According to r2SCAN, actinium arsenide (AcAs) (space group #225) (NSP calculation) has a volume of 33.4 A^3/atom.
Measurements on Dy2O3 (Ia-3) find a volume of 15.01 Å³/atom (diffraction). At the PBEsol level, dysprosium sesquioxide (space group #166) shows a volume of 13.2 A^3/atom.
In the lab, Lu2WO6 (P2/c) shows a volume of 11.96 Å³/atom (300 K, diffraction). At the r2SCANh level, lutetium tungsten oxide (Lu₂WO₆) (space group #13) shows a volume of 11.9 A^3/atom.
At the r2SCAN level, HfOS (space group P213) shows a volume of 15.3 A^3/atom.
According to r2SCAN, Rb₃Ba₅TiNb₃O₁₅(O₂) (space group #1) has a volume of 18.2 A^3/atom.
According to r2SCAN, yttrium nickel silicide (YNiSi) (space group #194) (NSP calculation) has a volume of 18.2 A^3/atom.
According to r2SCAN+rVV10, indium tantalum sulfide (InTaS₂) (space group #187) has a volume of 19.9 A^3/atom.
According to r2SCANh, silver manganese gold fluoride (Ag₆Mn₅AuF₃₆) (space group #2) has a volume of 13.0 A^3/atom.
At the r2SCAN+rVV10 level, Be10Ge3Te16 (space group P-43n) shows a volume of 25.4 A^3/atom.
According to r2SCAN+rVV10, ordered MgGe₀.₅Si₀.₅N₂ (space group #7) has a volume of 11.1 A^3/atom.
At the r2SCAN+rVV10 level, Au₂SiS₃ (space group #69) shows a volume of 28.4 A^3/atom.
According to PBEsol, the Zr-Ta-Be-Ga compound Zr₃Ta₂BeGa₃ (space group #193) has a volume of 17.0 A^3/atom.
According to r2SCAN, Co₂SiP (space group #11) has a volume of 11.4 A^3/atom.
At the r2SCAN+rVV10 level, SrTeSe₃ (space group #19) shows a volume of 27.5 A^3/atom.
At the r2SCAN+U+rVV10 level, sodium nickel cobalt oxide (NaNi₂CoO₆) (space group #141) shows a volume of 10.0 A^3/atom.
According to HSE06, indium gallium nitride (InGa₂N₃) (space group #36) has a volume of 12.6 A^3/atom.